Mn7Ni (space group Im-3m) | GGA-PBEsol | V/N: 10 Å³ per atom
tetragonal CsO4Re (space group I4_1/amd) | GGA-PBEsol | V/N: 21 Å³ per atom
SeSnTa2Te5 (space group Cm) | rVV10 | V/N: 30 Å³ per atom
SeO2 (space group Pmc21), at 4 GPa | HSE06+D3 | V/N: 13 Å³ per atom [experiment: SeO2 (P42/mbc) at ambient pressure: volume = 14.75 Å³/atom (286 K, diffraction)]
AuIr3Y4 (space group P4/mmm), pressurized to 3 GPa | GGA-PBEsol | V/N: 20 Å³ per atom
PTeYZn (space group R-3m) | rev-vdW-DF2 | V/N: 25 Å³ per atom
Mo3NbSe6Te2 (space group P3m1) | rev-vdW-DF2 | V/N: 22 Å³ per atom
cubic Laves phase YCo2 (space group Fd-3m) | optPBE-vdW (remark: doubtful: the cell isn't fully relaxed) | V/N: 15 Å³ per atom [experiment: volume = 15.65 Å³/atom (diffraction)]
O1-NiO2, uniaxial strain ∥ [0001]: +1.5% | optB86b-vdW (remark: doubtful: it relaxed to a cell whose proportions differ from the given one's by over 8%) | V/N: 10 Å³ per atom
Cu6GeSc2 (space group C2/m) | SevenNet-0 (machine-learned potential) (remark: doubtful: it relaxed to a cell whose proportions differ from the given one's by over 8%) | V/N: 15 Å³ per atom
ordered GaP0.2As0.8 (space group Imm2), (001) biaxial strain, ε = -1.5% | GGA-PBEsol | V/N: 22 Å³ per atom
ScIn3S6 (space group R-3), -1% biaxial strain in the (10-10) plane | PET-OMat-S (machine-learned potential) | V/N: 22 Å³ per atom
ScSb3Se4TeS (space group Pm) | rev-vdW-DF2 | V/N: 27 Å³ per atom
InPd (space group Pm-3m), (111) biaxial strain, ε = +1.5% | PET-OMAD-S (machine-learned potential) | V/N: 17 Å³ per atom
FH5Rb2Si (space group I4mm) | r2SCAN meta-GGA | V/N: 15 Å³ per atom
HfIr6Ta (space group Fm-3m) | SevenNet-0 (machine-learned potential) | V/N: 15 Å³ per atom
AlGa2LuNi4 (space group R-3m) | GGA-PBEsol | V/N: 14 Å³ per atom
Co2Hf4IrRh (space group Amm2) | MACE-MPA-0 (machine-learned potential) | V/N: 17 Å³ per atom
Na2TlInCl4 (space group Imma) | PET-MAD-S 1.6 (machine-learned potential) | V/N: 27 Å³ per atom
Mo5V (space group Cmmm) | PET-OMat-S (machine-learned potential) | V/N: 15 Å³ per atom
Cl4PbRb2 (space group C2/m) | GGA-PBEsol | V/N: 32 Å³ per atom
C6H6N2O2Te (space group P-1) | r2SCAN+D3(BJ) | V/N: 11 Å³ per atom
TaVN (space group P4/nmm) | OFR2 | V/N: 11 Å³ per atom
ordered In0.2Al0.8P0.8Sb0.2 (space group Imm2) | GGA-PBEsol | V/N: 23 Å³ per atom